## Hf3CN2 (Immm, #71)
PET-OMat-S (machine-learned potential) results
bulk elastic modulus: 248 GPa

## VW3CN3 (P3m1)
PET-MAD-S 1.6 (machine-learned potential) results
bulk elastic modulus: 315 GPa

## ordered Cd0.375Hg0.625S (P3m1, #156)
Stillinger-Weber (force field) results
bulk elastic modulus: 66 GPa

## ordered W0.375Mo0.625N (P-3m1, #164)
PET-OMAD-S (machine-learned potential) results
bulk elastic modulus: 355 GPa

## NiAs2O6 (P-31m, #162)
r²SCAN+rVV10 results
bulk elastic modulus: 186 GPa

## ordered InP0.2As0.8 (R3m, #160)
PET-MAD-S 1.6 (machine-learned potential) results
bulk elastic modulus: 57 GPa

## ruthenium diboride (Fddd, #70)
PBE results
bulk elastic modulus: 298 GPa
measured: RuB2 (Pmmn): bulk modulus 281 GPa (X-ray diffraction under pressure)

## ordered InP0.6As0.4 (R3m, #160)
SevenNet-l3i5 (machine-learned potential) results
bulk elastic modulus: 53 GPa